crystal; experiment; theory; volume [Å³/atom]
B2 RuAl; volume = 13.39 Å³/atom (diffraction); PBEsol; 13.2
cuprostibite (Cu₂Sb); volume = 16.28 Å³/atom (diffraction); MS2; 15.8